compound  symmetry  system  theory  remark  result  experiment
monoclinic AlNbO4  C2/m  As substituting for O (site 2 of 4), 1 in 32  r2SCAN  doubtful  calculated HOMO-LUMO gap 1.118 eV  -
ZnMgTe<sub>2</sub>  #160  -  MACE-MPA-0 (machine-learned potential)  -  cell volume per atom 32.2 A^3/atom  -
MoSTe  #164  neutral Mo-on-Te antisite defect (Mo<sub>Te</sub>), under +3% of biaxial strain in the (0001) plane (on the ordered crystal's own axes), 24-atom cell, from the pure elements  MACE-MPA-0 (machine-learned potential)  doubtful: it includes the strain energy of another functional's geometry  energy of formation 3.10 eV  -
Zr3RhCu2  Cmmm  (100) surface, 4.5 Å film  PBEsol  -  specific surface energy 1.71 J/m²  -
gamma AlTi  -  (1 1 0) surface plane, 8.0 Å film  LDA  -  specific surface energy 1.94 J/m²  -
Si<sub>4</sub>CGe<sub>3</sub>  #160  neutral Si monovacancy (V<sub>Si</sub>) (site 3 of 4), 32-atom cell, from the pure elements  PBEsol  -  energy of formation 1.36 eV  -
PtSnS<sub>2</sub>Se<sub>2</sub>  #6  nanosheet, 3 layers  HSE06  doubtful  ionisation energy 6.55 eV  -
Ti2Nb2CN3  I4/mmm  -  PET-MAD-S 1.6 (machine-learned potential)  -  compression modulus 265 GPa  -
W2Mo2SeTe7  Pm  Sb substituting for Te (site 5 of 7), 1 in 14  optB88-vdW  doubtful: it includes the strain energy of another functional's geometry  substitution energy E<sub>sub</sub> 0.86 eV  -
CsCl  #221  (1 1 0) surface plane, 16.8 Å film  PBE+D4  -  calculated energy band gap 4.27 eV  bulk CsCl (Pm-3m): band gap 8.3 eV
CSi<sub>3</sub>  #156  As at the Si position (As<sub>Si</sub>) (next to 1 C), 1 in 27  r2SCAN  -  length of lattice vector a 3.413 Å; lattice constant c 5.868 Å; average nearest-neighbor distance at the doped site 2.034 Å; ΔV<sub>atom</sub>/V<sub>atom</sub> 0.647 %  -
LiBO<sub>2</sub>  #14  neutral Li monovacancy (V<sub>Li</sub>), 32-atom cell  PBEsol  -  mean outward displacement of first-shell atoms from the defect site 0.115 Å; displacement d<sub>max</sub> of the most displaced host atom 0.290 Å  -